Crystal, Space group, System, Functional, Remark, Result, experiment
MgCd2ZnO4, P3m1, -, SevenNet-l3i5 (machine-learned potential), -, lowest zone-center optical phonon frequency (negative if imaginary) 44.50 cm-1, -
Ge4SSe2Te, "Pm, No. 6", under biaxial strain of +1% in the (001) plane, DFT-PBEsol, -, calculated band gap 0.72 eV, -
HfMn4Al8, "I4/mmm, No. 139", -, DFT-r2SCAN, doubtful: it includes the strain energy of another functional's geometry, ΔHf -0.24 eV/atom, -
Ga5BN6, "R3, No. 146", -, DFT-PBEsol, -, electron band mass 0.23 m_0, -
Ti2Mo2C3Si, "P6_3/mmc, No. 194", -, SevenNet-0 (machine-learned potential), -, B0 221 GPa, -
carbon, "Cmcm, No. 63", -, DFT-r2SCAN, -, "lowest zone-center optical phonon frequency (negative if imaginary) 238.6 cm-1; average electronic part of the relative permittivity 5.472; n_avg (long-wavelength limit, mean over directions) 2.339", "C (diamond, Fd-3m): electronic permittivity = 5.66 (square of refractive index), refractive index = 2.417 (white light)"
W2MoS6, -, "freestanding sheet, uniaxial Δa/a0 = +4.8% at fixed transverse dimensions, with a the shortest lattice vector", PBE+rVV10L, -, E_vac − E_CBM 4.32 eV, -
Ga3Al3As2Sb4, "Cm, No. 8", under biaxial strain of -2.4% in the (100) plane, HSE06@PBE, -, calculated band gap 0.76 eV, -
LiScS2, "P-6m2, No. 187", -, DFT-PBEsol, -, lowest zone-center optical phonon frequency (negative if imaginary) 126.9 cm-1, -
wurtzite beryllium telluride, -, -, GFN1-xTB (tight binding), -, atomic volume 21.4 Å³ per atom, -
silicon carbide, "R-3m, No. 166", "+1.6% strain along [11-20], no Poisson relaxation", SevenNet-l3i5 (machine-learned potential), without LO-TO splitting, highest Γ-point phonon frequency 859 cm-1, "unstrained SiC (3-layer polytype, F-43m): highest zone-centre phonon = 795 cm⁻¹ (Raman)"
RuCo2Pt3Ni2, "P4mm, No. 99", -, MACE-MPA-0 (machine-learned potential), -, elastic stiffness constant C44 126.2 GPa, -
beta-magnesium arsenide, "P-3m1, No. 164", -, revTPSS, -, atomic volume 21.3 Å³ per atom, Mg3As2 (Pn-3m): volume = 22.70 Å³/atom (diffraction)
InGa4Sb3As2, "R3m, No. 160", -, PET-OMAD-S (machine-learned potential), -, elastic stiffness constant C44 23.42 GPa, -
Ir3MnN, "Pm-3m, No. 221", -, DFT-PBE, not the ground state, ΔHf 0.49 eV/atom, -
BaSrZr2O6, P4/mmm, +1% biaxial strain in the (001) plane, PET-OMAD-S (machine-learned potential), -, energy difference ΔE with respect to the unstrained lattice 3.064 meV atom⁻¹; mean in-plane stress (negative in compression) 3.355 GPa, -
KGdO2, "R-3m, No. 166", -, DFT-r2SCAN, -, lowest zone-center optical phonon frequency (negative if imaginary) 99.74 cm-1, -
rock-salt lithium chloride, -, under biaxial strain of -1% in the (110) plane, PET-OMAD-S (machine-learned potential), -, lowest zone-center optical phonon frequency (negative if imaginary) 199.9 cm-1, -
rock-salt NaF, Fm-3m, -1% biaxial strain in the (111) plane, DFT-r2SCAN, -, calculated band gap 7.02 eV, unstrained NaF (Fm-3m): band gap = 11.5 eV (approximate value)
BaSrZrTiO6, "Pmm2, No. 25", -, DFT-PBEsol, without LO-TO splitting, highest Γ-point phonon frequency 777 cm-1, -
CuRuRhNiAl4, "Pmm2, No. 25", "[100], [010] shear strain component = +1.5%", DFT (LDA), -, "near-Fermi-level density of states (DOS, window half-width ≈ 0.2 eV) 0.461 states/eV per atom", -
InAg3O2, "R-3m, No. 166", -, SevenNet-0 (machine-learned potential), -, B0 55 GPa, -
WMoSe4, -, "sheet, +2% biaxial strain in its plane", DFT-HSE06, -, E_vac − E_CBM 3.99 eV, -
TiCrCN, "P4/mmm, No. 123", -, MACE-MPA-0 (machine-learned potential), not the ground state, atomic volume 8.9 Å³ per atom, -
NaGa4, "I4/mmm, No. 139", -, DFT-PBEsol, -, atomic volume 19.9 Å³ per atom, volume = 19.96 Å³/atom (diffraction)
Ba2HgSnH8, "P4mm, No. 99", -, PBE+D3(BJ), -, atomic volume 14.1 Å³ per atom, -
ZnTe, F-43m, -, AM05, -, calculated minimum direct band gap 1.253 eV, "band gap = 2.26 eV (cubic, 300 K)"
NaCuVO4, "Cmcm, No. 63", -, LAK, -, largest atomic spin magnetic moment 0.727 Bohr magnetons, -
cubic Ba2BiTaO6, Fm-3m, +1% biaxial strain in the (110) plane, DFT-PBEsol, -, atomic volume 16.0 Å³ per atom, -
ordered In0.5Ga0.5S, -, "freestanding sheet, at the lattice parameters of InGaSe2", DFT (LDA), without LO-TO splitting, highest Γ-point phonon frequency 302 cm-1, -
OsFeNi6, "C2/m, No. 12", under biaxial strain of +1.5% in the (001) plane, DFT-PBE, -, "near-Fermi-level density of states (DOS, window half-width ≈ 0.2 eV) 1.170 states/eV per atom; spin polarization near the Fermi level -17.43 %; largest atomic spin magnetic moment 2.943 Bohr magnetons; energy difference ΔE with respect to the unstrained lattice 5.270 meV atom⁻¹; mean in-plane stress (negative in compression) 4.708 GPa", -
D022 VAl3, I4/mmm, -, DFT-PBE, doubtful: it includes the strain energy of another functional's geometry, ΔHf -0.30 eV/atom, "formation enthalpy = -111 kJ/mol (at 298 K, by calorimetry)"